| Compound | Symmetry | Case | Functional | Remark | Result | experiment |
|---|---|---|---|---|---|---|
| BaSrAl4O8 | P-31m | - | HSE06 | - | unit-cell edge length a 5.269 angstrom; length of lattice vector c 7.929 angstrom; crystal density 4.014 g/cm^3; mean distance to the closest neighbouring atom 1.899 angstrom | - |
| NiAgBa$_{2}$Sb$_{2}$ | P$\bar{6}$m2 | - | MACE-MPA-0 (machine-learned potential) | without LO-TO splitting | top zone-centre optical mode 166 cm-1 | - |
| rhombohedral BiFeO3 | R3c | -2% biaxial strain in the (11-20) plane | WC | - | largest local spin magnetic moment μ$_{spin}$ 3.568 Bohr magnetons | BiFeO3 (R3c): ordered moment = 3.9 μB (for Fe, give or take 0.2, including the spin that spreads onto neighbouring oxygen, at 5 K, by inelastic neutron scattering, on a single crystal) |
| CrVCaB$_{6}$ | Imm2 | - | HSE12s | - | atomic volume 9 Å3/atom | - |
| stannite CoCu$_{2}$GeSe$_{4}$ | - | - | SOGGA | not the ground state | total magnetic moment per atom 0.3 μ_B/atom | - |
| ordered TiTa$_{1.5}$Nb$_{1.5}$ | Immm | - | r2SCAN | - | atomic volume 18 Å3/atom | - |
| PtTaSe$_{4}$ | P2/m | 0.5 GPa | r2SCAN | - | DOS near E$_{F}$ (about ±0.2 eV) 0.514 states/eV per atom | - |
| V$_{5}$Ge | Cmmm | under biaxial strain of +1.5% in the (100) plane, other dimensions fixed | mBEEF | - | DOS near E$_{F}$ (about ±0.2 eV) 0.901 states/eV per atom | - |
| rutile RuO$_{2}$ | - | - | PBEsol | - | DOS near E$_{F}$ (about ±0.2 eV) 0.583 states/eV per atom | - |
| Cs2PbClI3 | Immm | - | PET-OMat-S (machine-learned potential) | - | formation energy -1.4 eV/atom | - |
| C$_{6}$H$_{6}$N$_{2}$O$_{2}$S | P$\bar{1}$ | - | LDA | doubtful | hole effective mass m$_{h}$* harmonically averaged over directions 6.975 m_0 | - |
| PdNi5B2 | Immm | - | r2SCAN | - | bulk modulus 217 GPa | - |